DFT results

iodine(V) fluoride [Cmc2₁, #36] ((001) biaxial strain, ε = +1%) was studied in r2SCAN+D3(BJ), where its volume equals 15.8 A^3/atom. As measured, unstrained IF5 (C2/c) has a volume of 15.91 Å³/atom (diffraction).
LuNiZn4 [F-43m] was studied in PET-OMat-S (machine-learned potential) (remark: without LO-TO splitting), where its highest Γ-point phonon frequency equals 300 cm-1.
Within r2SCAN, the Ta-Ru compound TaRu₇ [Fm3̄m, #225] is found to have a volume of 14.1 A^3/atom.
T-yttrium orthoniobate (6 GPa) was studied in r2SCAN, where its relative change in volume ΔV/V0 equals -3.913 %.
Within r2SCAN, Cd₂Pb₃S₃Se₂ [Imm2, #44] (at the lattice parameters of Cd₂Hg₃S₃Se₂) is found to have an electron effective mass of 0.52 m_0.
the Mo-W-Al compound MoW₆Al [R3̄m, #166] was studied in PBEsol, where its lowest optical-branch frequency at the BZ center (negative for an imaginary mode) equals 109.2 cm-1.
Within HSE06, F₂TeZr [Pmmn, #59] (at the lattice parameters of ThTeF₂) is found to have a strong-absorption edge at α = 10 × 10⁴ cm⁻¹ of 1.732 eV, an optical reflectivity at a wavelength of 589 nm of 41.86 %, a refractive index n (λ = 589 nm) of 4.120, an extinction coefficient κ (λ = 589 nm) of 1.460, a refractive index n (λ = 193 nm) of 1.597 and an extinction coefficient κ (λ = 193 nm) of 0.674.
CHf₃N₂Nb [Imm2, #44] was studied in optB88-vdW, where its DOS near EF (about ±0.2 eV) equals 0.450 states/eV per atom.
C₈H₇BrO₂Ru [P1̄, #2] was studied in r2SCAN+D3(BJ) (remark: doubtful), where its harmonic average of the effective mass of holes over crystal directions equals 7.461 m_0.
h-ZrRuP [P-62m] (+1% biaxial strain in the (11-20) plane, other dimensions held) was studied in r2SCAN (remark: doubtful: the average over energy may be far from the value at the Fermi level itself, and can even change the other way), where its DOS near EF (about ±0.2 eV) equals 0.614 states/eV per atom.
Sb₂Se₂Te [R3̄m, #166] (+2% uniaxial deformation along [0001]) was studied in HSE06+D3, where its volume equals 29.1 A^3/atom. In experiments on unstrained Sb2Se2Te (R3m), the volume is 28.79 Å³/atom (diffraction).
the W-Pd-Ag-Au compound W₂Pd₂AgAu [Imma, #74] (8 GPa) was studied in EAM (force field), where its volume equals 15.8 A^3/atom.
chromous bromide [Cmc2₁, #36] was studied in r2SCAN+D3(BJ) (remark: not the ground state), where its G_VRH equals 10.66 GPa, its E_VRH equals 27.08 GPa, its max. atomic spin moment ms equals 3.704 μ_B and its polycrystalline Poisson's ratio ν (Hill average) equals 0.271.
Within r2SCAN, Sc6TeO4 [C2/m] is found to have a mean distance d_avg of the 6 nearest atoms from the O site of 2.327 Å.
Within BEEF-vdW, the La-Co-Bi compound La₄CoBi₂ [I4/mmm, #139] is found to have a formation energy from the elements of -0.64 eV/atom.
Within mTASK, As₄BeCdSi₂ [I4̄, #82] is found to have a harmonic average of the effective mass of holes over crystal directions of 0.251 m_0.
the Ti-Mo-Ni compound TiMo₂Ni [R3̄m, #166] was studied in HSEsol, where its theoretical band-gap energy equals 0.00 eV.
Within PBEsol, Cs₂PSbZn₂ [Pmma, #51] is found to have a total energy with respect to the P6̄m2 configuration with 0% unlike-atom pairs of -37.36 meV/atom.
La₂STe₂ [R3̄m, #166] was studied in r2SCAN+D3(BJ), where its electron effective mass equals 0.58 m_0.
the Cr-Ru-Fe-Al compound CrRuFeAl [F4̄3m, #216] was studied in WC, where its magnetic moment per atom equals 0.25 μ_B/atom.
Within MACE-MPA-0 (machine-learned potential), Zr3Sc3Rh4In6 [Amm2] is found to have a lowest optical-branch frequency at the BZ center (negative for an imaginary mode) of 47.05 cm-1.
SnS2 [P-6m2] was studied in rev-vdW-DF2, where its volume equals 23.4 A^3/atom.
Within HSE06, AlBGaP₃ [Cm, #8] (at the lattice parameters of GaAlBAs₃) is found to have a theoretical band-gap energy of 1.71 eV.
the Ru-Al compound Ru₉Al [P6̄m2, #187] ((112̄0) biaxial strain, ε = -1.5%) was studied in rSCAN, where its DOS near EF (about ±0.2 eV) equals 0.749 states/eV per atom.
the Li-Al compound Li₂Al [Cmcm, #63] was studied in MACE-MPA-0 (machine-learned potential), where its formation energy from the elements equals -0.11 eV/atom.
Within PBEsol, the sodium aluminum hydride Na₂AlH₅ [P4/mmm, #123] is found to have an electron effective mass of 0.43 m_0.
La2P [I4/mmm] (-0.75% biaxial strain in the (001) plane) was studied in LDA, where its theoretical band-gap energy equals 0.00 eV.
Within mTASK, B₂O₉S₂ [C2, #5] ((001) biaxial strain, ε = +0.5%) is found to have an electron effective mass of 0.92 m_0.
Within PBEsol, CSi₅Sn₂ [Cmm2, #35] is found to have a volume of 20.2 A^3/atom.
Al₈P₃Sb₅ [P3m1, #156] (at the lattice parameters of Ga₈P₃Sb₅) was studied in r2SCAN, where its mean distance to the closest neighbouring atom equals 2.498 Å and its mean distance d_avg of the 4 nearest atoms from the Al site equals 2.553 Å.
the Fe-Pd-Mn compound Fe₃Pd₃Mn₂ [Pmmm, #47] was studied in r2SCAN (remark: not the ground state), where its magnetic moment per atom equals 2.28 μ_B/atom.
Within PET-OMat-S (machine-learned potential), the Mn-Pt compound Mn₃Pt₅ [P4/mmm, #123] (remark: not the ground state) is found to have a volume of 15.0 A^3/atom.